First-principles data

Q: What does r2SCAN meta-GGA give for C14 HfAl2?
A: The V/N is 17.0 Å³ per atom.

Task: estimate the r2SCANh result for alpha-lithium iridate.
Answer: net spin moment 0.00 Bohr magnetons per atom

Task: estimate the r2SCAN meta-GGA result for PbCl2-type thorium disulfide.
Answer: formation energy per atom -2.30 eV atom⁻¹
In the lab, it shows a formation enthalpy of -626.3 kJ/mol (298 K).

Q: What does DFT (PBEsol) give for LuNiC2 (Amm2)?
A: The lattice parameter a is 3.416 Å, the b lattice parameter is 4.455 Å and the lattice constant c is 5.878 Å.
Experiment gives it a = 3.447, b = 4.473, c = 5.979 Å (orthorhombic CeNiC2-type, Amm2 setting, powder XRD, on the paper's own axes).

Q: What does rVV10 give for galenobismutite (PbBi2S4)?
A: The isotropic modulus of rigidity is 23.6 GPa, the isotropic modulus of elasticity E is 60.7 GPa, the polycrystalline Poisson's ratio ν is 0.286, the C11 is 62.0 GPa, the C12 is 34.0 GPa and the C13 is 25.0 GPa.

Q: What does MS2 give for V2CAs MAX phase?
A: The V/N is 11.6 Å³ per atom.

Q: What does BEEF-vdW, with its ensemble's spread give for tetragonal thallium monoselenide?
A: The formation energy per atom is -0.28 eV atom⁻¹.
In the lab, it shows a formation enthalpy of -61 kJ/mol (α, 298.15 K, electrochemical cell).

Q: What does r2SCANh give for CsCuZrS3 (No. 63) (on the r2SCAN structure)?
A: The calculated direct gap E_g^dir is 1.46 eV.
Measurements on CsCuZrS3 (Cmcm) find a band gap of 1.42 eV (diffuse reflectance).

Q: What does DFT-LDA give for magnesium orthoborate (No. 58)?
A: The ion-clamped dielectric constant is 2.93.

Task: estimate the r2SCAN meta-GGA result for 3C-SiC (F-43m) (remark: without LO-TO splitting).
Answer: highest-frequency Γ mode without LO–TO splitting 799 1/cm
Experiment gives it a highest zone-centre phonon of 797.5 cm⁻¹ (3C (zinc blende), 292 K, FTIR reflectance).

Q: What does LAK give for B2 nickel monoaluminide (No. 221)?
A: The C33 is 215 GPa, the C44 is 131 GPa and the C66 is 131 GPa.
In the lab, it shows a C44 of 116.8 GPa (single crystal).

Q: What does vdW-DF3-opt2 give for Tl3TaS4 (No. 217)?
A: The V/N is 28.1 Å³ per atom.
In experiments on it, the volume is 28.20 Å³/atom (diffraction).